rocksalt sodium bromide, at 8 GPa; PET-OMAD-S+D3(BJ) (machine-learned potential); volume 20.1 Å³ per atom [experiment: NaBr (Fm-3m) at ambient pressure: volume 26.65 Å³/atom (305 K, diffraction)]
CoIrCuAl intermetallic (I-4m2); SevenNet-l3i5 (machine-learned potential); volume 12.7 Å³ per atom
indium nickel hafnium fluoride InNiHfF$_{7}$ (Cmcm); PBE+U; volume 14.8 Å³ per atom
O$_{6}$PbSbTa (F-43m); GGA-PBE; volume 14.2 Å³ per atom
HgBa2Ca2Cu3O8 (P4/mmm), -0.5% biaxial strain in the (001) plane; PET-OMAD-S (machine-learned potential); volume 14.5 Å³ per atom
phosphorus (P) (Cmce); PBE+D3(BJ); volume 17.6 Å³ per atom [experiment: volume 19.03 Å³/atom (293 K, diffraction)]
Fe$_{3}$Co$_{5}$ intermetallic (Pmm2); GGA-PBE; volume 11.4 Å³ per atom
O$_{6}$Si$_{2}$Ti (C222); DFT-LDA; volume 15.2 Å³ per atom
trigonal BaSi2 (P-3m1); GGA-PBEsol; volume 24.6 Å³ per atom [experiment: volume 25.20 Å³/atom (diffraction)]
hcp erbium metal; r2SCAN meta-GGA (remark: not the ground state; doubtful); volume 32.6 Å³ per atom [experiment: volume 30.50 Å³/atom (43 K, diffraction)]
HgSeTeZn (R3m); PET-OMAD-S+D3(BJ) (machine-learned potential); volume 27.3 Å³ per atom
MnP-type IrSi (Pnma); GGA-PBE; volume 14.4 Å³ per atom [experiment: volume 13.99 Å³/atom (diffraction)]
Ti2W2C3N (Fmm2); MACE-MPA-0 (machine-learned potential); volume 10.3 Å³ per atom
ordered Sn$_{0.1}$Si$_{0.4}$Ge$_{0.5}$ (I-4), +1.6% uniaxial strain along [001]; GFN1-xTB (tight binding); volume 24.0 Å³ per atom
ordered Mg$_{0.75}$Zn$_{0.25}$O (Cmmm), -3% biaxial strain in the (001) plane; MACE-MPA-0 (machine-learned potential); volume 9.4 Å³ per atom
NiAgCu2 (I-4m2), +1.2% uniaxial strain along [110]; PET-MAD-S 1.6 (machine-learned potential); volume 12.7 Å³ per atom